First-principles data

We ran r2SCANh on TlLuO2 (space group P63/mmc, No. 194) and found that its net moment is 0.00 μB per atom.
We ran r2SCAN+U on Rb2MgMnF6 (space group P4/mmm, No. 123) and found that its largest atomic moment is 4.22 μB, its magnetisation is 0.00 T and its lead of parallel spins over the best other order is -11 meV per magnetic atom.
When MgGa2S4 (C2/c) is measured, the volume is 20.81 Å³/atom (diffraction). We ran r2SCAN+rVV10 on MgGa2S4 (space group I-4, No. 82) and found that its volume is 21.8 Å³ per atom.
When CrVWO6 (space group P42nm, No. 102) is calculated with r2SCAN+rVV10, the largest atomic moment is 2.36 μB, the magnetisation is 0.00 T and the lead of parallel spins over the best other order is -11 meV per magnetic atom.
When Mn2CrI6 (space group Pnnm, No. 58) (element: Cr) is calculated with r2SCAN+U+V (U and V by linear response), the largest moment of an atom by r2SCAN+U+V is 4.66 μB.
When TaBr2Cl3 (space group Pmmn) is calculated with rev-vdW-DF2 (remark: the crystal is unstable), the energy of hydrolysis to HCl is -0.82 eV per H₂O.
We ran DFT (r2SCAN) on C15 TiCo2 (space group Fd-3m) and found that its density is 7.36 g/cm³, its energy above competing phases is 48 meV/atom, its cohesive energy is 4.94 eV/atom and its states at Fermi level is 0.72 per eV per atom.
When Pd2AuIn4Ga2 (space group C2/m, No. 12) is calculated with DFT (r2SCAN), the volume is 20.5 Å³ per atom.
When Cs2ThSe3 (space group Cmcm, No. 63) is calculated with r2SCAN+rVV10, the volume is 42.2 Å³ per atom.
When Na2Mn(SO4)F2 (space group P-1, No. 2) is calculated with DFT (r2SCAN), the volume is 12.9 Å³ per atom.
When Cu2B2S3 (space group P31m, No. 157) is calculated with DFT (PBE), the calculated least direct gap is 1.10 eV.
When MoCr4GaSi2 (space group I4/mcm, No. 140) is calculated with DFT (r2SCAN), the largest atomic moment is 2.80 μB, the magnetisation is 0.08 T, the size of the spin polarisation at Fermi level is 6 % and the lead of parallel spins over the best other order is -247 meV per magnetic atom.
When Ta2VO6 (space group P42/mnm, No. 136) is calculated with hybrid DFT (HSE06), the largest atomic moment is 2.18 μB and the magnetisation is 0.00 T.
When Ti(TeO3)2 (space group P21, No. 4) is calculated with r2SCAN+rVV10, the net moment is 0.00 μB per atom.
We ran r2SCAN+D4 on PH2F3 (space group R3) and found that its energy of formation is -1.71 eV per atom.
We ran HSE06, on r2SCAN+rVV10's cells on Rb2AgIrBr6 (space group Fm-3m, No. 225) and found that its HSE06 gap's slope with pressure is 2.2 meV per GPa.